DFT results

formula; space group; system; functional; remark; result; measured
MgGa5; P-62m; -; WC; doubtful; mean density of states in a window of roughly ±0.2 eV centred on EF 0.366 states/eV per atom; -
ordered Co3Si0.5Ge0.5; Fm-3m; -; PET-OMat-S (machine-learned potential); -; incompressibility 163 GPa; -
antiperovskite Co3InN; -; -; AM05; -; volume 11 A^3/atom; -
LaWN3; Pmc21; -; HISS; -; calculated minimum direct band gap 2.347 eV; LaWN3 (R3c): smallest direct gap 2.2 eV (powder)
B4PAsSb2; R3m; -0.5% strain applied along the [11-20] axis; PET-OMAD-S+D3(BJ) (machine-learned potential); -; lowest optical phonon frequency at Γ (imaginary shown as negative) 74.38 cm^-1; -
ordered Ba0.25Sr0.25Ca0.5O; Cmmm; -; DFT-PBEsol; -; calculated bandgap energy 2.5 eV; -
ordered RbIBr0.5Cl1.5; R3m; -; PET-MAD-S 1.6 (machine-learned potential); -; "aggregate shear-wave velocity VS 0.995 km/s; Debye temperature from elastic constants 102.0 K"; -
ordered KTaSe0.5S1.5; P3m1; -; DFT-PBEsol; without LO-TO splitting; top zone-centre optical mode 384 cm^-1; -